First-principles data

Task: estimate the r2SCAN result for Zr24Sn7PoO64 (P-43m).
Answer: net magnetic moment 0.00 μB per atom

Q: What does r2SCAN give for antiperovskite Mg$_{3}$BiN?
A: The volume is 17.0 Å³ per atom.

Task: estimate the r²SCAN+rVV10 result for the (110) surface of GeS2 (I-43m).
Answer: surface energy 0.37 J/m²

Task: estimate the r²SCAN+rVV10 result for Ca$_{4}$SiTe$_{2}$ (I$\bar{4}$2d, no. 122).
Answer: formation energy -1.29 eV per atom

Task: estimate the r2SCAN result for CaGa (Cmcm, no. 63).
Answer: formation energy -0.54 eV per atom

Task: estimate the r²SCANh result for PbPa$_{2}$O$_{6}$ (P$\bar{3}$1m, no. 162).
Answer: formation energy -3.22 eV per atom

Task: estimate the r2SCAN result for Bi$_{6}$TaO$_{12}$ (R$\bar{3}$, no. 148).
Answer: volume 15.3 Å³ per atom

Q: What does r²SCAN+rVV10 give for KTlTe2 (I4/mcm)?
A: The formation energy is -0.66 eV per atom.

Task: estimate the r²SCAN+U+V (U and V by linear response) result for Co$_{2}$VF$_{6}$ (P4$_{2}$/mnm, no. 136) (element: Co).
Answer: largest moment of an atom by r2SCAN+U+V 2.66 μB

Q: What does r2SCAN give for Lu2VSi3 (P63/mmc)?
A: The density is 7.88 g/cm³, the cohesive energy is 5.11 eV/atom and the states at Fermi level is 0.475 per eV per atom.

Task: estimate the r2SCAN result for Ba2SnO4 (P4/mmm).
Answer: formation energy -2.58 eV per atom

Task: estimate the r²SCAN+rVV10 result for Sc$_{3}$Te$_{3}$Se (I4$_{1}$32, no. 214).
Answer: shear modulus 37 GPa and Young's modulus 89 GPa

Task: estimate the r²SCAN+rVV10 result for 1T-HfTe$_{2}$ (P$\bar{3}$m1, no. 164) (no spin).
Answer: density 7.78 g/cm³, cohesive energy 4.88 eV/atom and states at Fermi level 0.123 per eV per atom

Q: What does r2SCAN give for NiIrSi$_{4}$ (Aea2, no. 41)?
A: The volume is 13.7 Å³ per atom.

Task: estimate the r2SCAN result for Hf$_{3}$Os$_{2}$Au$_{2}$ (R3, no. 146).
Answer: density 17.45 g/cm³, energy above competing phases 217 meV/atom, cohesive energy 6.52 eV/atom and states at Fermi level 0.50 per eV per atom

Q: What does HSE06 give for LaMoN3 (R3c)?
A: The calculated least direct gap is 2.35 eV.

Q: What does HSE06 give for SrTa$_{2}$N$_{4}$ (Cmcm, no. 63)?
A: The calculated band gap is 1.10 eV.

Task: estimate the r2SCAN result for the point defect V$_{Ga}^{×}$ in La$_{3}$Bi$_{2}$Ga$_{3}$O$_{12}$ (Ia$\bar{3}$d, no. 230) (Ga-rich).
Answer: formation energy 5.45 eV

Q: What does r2SCAN give for B$_{2}$AsP (P3m1, no. 156)?
A: The shear modulus is 155 GPa and the Young's modulus is 348 GPa.

Task: estimate the r2SCAN result for Bi$_{25}$GaO$_{40}$ (P23, no. 195) (no spin).
Answer: density 9.16 g/cm³ and cohesive energy 3.92 eV/atom

Task: estimate the r2SCAN result for Gd$_{2}$Mo$_{3}$O$_{12}$ (Ia$\bar{3}$d, no. 230).
Answer: volume 19.6 Å³ per atom
In experiments on Gd2Mo3O12 (C2/c), the volume is 13.74 Å³/atom (300 K, diffraction).

Task: estimate the r2SCAN result for a (101)-oriented K$_{2}$Ag$_{3}$In surface (Pmma, no. 51).
Answer: work function 2.34 eV

Task: estimate the the study of adsorption in HSE06 (starting from r²SCAN's structures) result for the (100) surface of AgTiTaO5 (C2/m) (slab: large).
Answer: adsorption energy of CO by HSE06 -0.65 eV

Q: What does r2SCAN give for PbHf$_{4}$SnN$_{3}$ (R3m, no. 160)?
A: The formation energy is -1.26 eV per atom.

Q: What does HSE06 give for Ti2Ru4SnGe (I41/amd)?
A: The calculated least direct gap is 0.72 eV and the calculated band gap with spin-orbit coupling is 0.71 eV.

Q: What does r²SCAN+D4 give for a (001)-oriented ZrPo$_{3}$ surface (P2$_{1}$/m, no. 11)?
A: The work function is 4.72 eV.

Task: estimate the derived from HSE06, and from the study of doping limits (r²SCAN, against HSE06's band edges) result for AlSi29C29N (P31m).
Answer: span between the two doping limits 0.57 eV

Q: What does r2SCAN give for Na26ScNb7O32 (P1)?
A: The shear modulus is 38 GPa and the Young's modulus is 97 GPa.

Task: estimate the r2SCAN result for TlLa$_{3}$Hf$_{5}$Se$_{3}$S$_{10}$ (C2/m, no. 12).
Answer: density 6.37 g/cm³, cohesive energy 5.69 eV/atom and states at Fermi level 0.28 per eV per atom

Task: estimate the HSE06 result for Mg3Al2N4 (P63/mmc).
Answer: calculated least direct gap 3.30 eV, density 2.97 g/cm³ and energy above competing phases 63 meV/atom
Measurements on Mg3Al2N4 (hexagonal) find a density of 3.05 g/cm³.

Task: estimate the r²SCAN+rVV10 result for PbO (Aem2, no. 39).
Answer: formation energy -1.26 eV per atom
Experiment gives PbO (red, P4/nmm) a formation enthalpy of -218.99 kJ/mol, or -1.1348 eV/atom (298 K).

Q: What does r²SCAN+rVV10 give for SrPdO3 (Cmcm)?
A: The formation energy is -1.67 eV per atom.